First-principles data

Task: estimate the DFT-LDA result for Al8Fe4Hf in I4/mmm.
Answer: net moment 0.3 μB/atom

Q: What does r2SCAN meta-GGA give for Ni4VY in F-43m (remark: not the ground state)?
A: The net moment is 0.4 μB/atom.

Task: estimate the optB86b-vdW result for C4Hf2TaV3 in P-3m1.
Answer: net moment 0.2 μB/atom

Task: estimate the HSE06 hybrid DFT result for F6Mn2Pb in P-31m.
Answer: net moment 1.1 μB/atom

Q: What does GGA-PBEsol give for SrCu2BiF8 in P-1?
A: The net moment is 0.1 μB/atom.

Q: What does GGA-PBEsol give for AgCo6Ni in P4/mmm (at 9 GPa)?
A: The net moment is 1.3 μB/atom.

Q: What does GGA-PBEsol give for plutonium dodecaboride in Fm-3m (+2% uniaxial strain along [001])?
A: The net moment is 0.3 μB/atom.

Task: estimate the MS2 result for NiPt in Amm2 (+0.5% uniaxial strain along [001]).
Answer: net moment 0.7 μB/atom
In the lab, unstrained NiPt (disordered, Fm-3m) shows a saturation moment per atom of 0.25 μB (disordered, vibrating sample magnetometer).

Q: What does PBEsol+SOC give for CrPPt4Rh in P4/mmm?
A: The net moment is 0.4 μB/atom.

Q: What does GGA-PBEsol give for Fe6InSb in P4/mmm (+3.6% biaxial strain in the (001) plane)?
A: The net moment is 1.7 μB/atom.

Task: estimate the MS-B86bl result for Ni3Rh in Pmmn.
Answer: net moment 0.8 μB/atom

Task: estimate the DFT-LDA result for MnRuBr6 in C2/m (on the lattice of CuRuBr6).
Answer: net moment 0.7 μB/atom

Task: estimate the r2SCAN meta-GGA result for MnCdNi2 in I4/mmm.
Answer: net moment 0.0 μB/atom

Q: What does Hartree-Fock give for Mn3WO6 in R-3 (-1% uniaxial strain along [11-20]) (remark: not the ground state)?
A: The net moment is 1.5 μB/atom.

Task: estimate the GGA-PBEsol result for L10 CoPt.
Answer: net moment 1.1 μB/atom
As measured, it has a net moment of 1.2 μB/atom.

Q: What does LDA+SOC give for O in P42/mnm (at 4.5 GPa)?
A: The net moment is 1.0 μB/atom.

Q: What does DFT-LDA give for Br2Cl4K2Mn in I4/mmm (+2.4% uniaxial strain along [001])?
A: The net moment is 0.3 μB/atom.

Q: What does r2SCAN+D3(BJ) give for CaVI4 in P2/m?
A: The net moment is 0.5 μB/atom.

Q: What does HSE06 hybrid DFT give for CaMn2O5 in Pmmn (on the lattice of CaV2O5)?
A: The net moment is 0.8 μB/atom.

Task: estimate the DFT-LDA result for CoCu5Ru2 in P3m1.
Answer: net moment 0.1 μB/atom

Task: estimate the GGA-PBEsol result for TiCo4Ge3 in I4/mmm.
Answer: net moment 0.3 μB/atom

Q: What does GGA-PBEsol give for CrIn12 in Im-3 (remark: not the ground state)?
A: The net moment is 0.3 μB/atom.

Task: estimate the GGA-PBEsol result for CaF6Rh in R-3m.
Answer: net moment 0.1 μB/atom

Task: estimate the SOGGA result for Al4CoMn8Ni3 in P-43m (+1.6% uniaxial strain along [110]) (remark: doubtful).
Answer: net moment 0.4 μB/atom

Task: estimate the r2SCAN meta-GGA result for MnNiPd in C2/m.
Answer: net moment 1.6 μB/atom

Q: What does rVV10 give for C2H8MnN2O4Te2 in P2_1/c (at 8 GPa)?
A: The net moment is 0.3 μB/atom.

Task: estimate the GGA-PBE result for Mn16AlGe12 in Cm.
Answer: net moment 0.7 μB/atom

Task: estimate the PBEsol+SOC result for Co2Ni2GeSi in P4mm.
Answer: net moment 0.1 μB/atom

Task: estimate the r2SCAN-L result for Se4Ti3 in C2/m (+2.4% shear strain between [010] and [001]) (remark: doubtful).
Answer: net moment 0.0 μB/atom

Q: What does r2SCAN+SOC give for Al3VZr2 in R-3m (spins ferromagnetic)?
A: The net moment is 0.2 μB/atom.

Q: What does r2SCAN meta-GGA give for mercury chromite in I4_1/amd (-3% biaxial strain in the (100) plane, other dimensions held)?
A: The net moment is 0.0 μB/atom.

Q: What does AM05 give for double perovskite La2LiO6Ru?
A: The net moment is 0.3 μB/atom.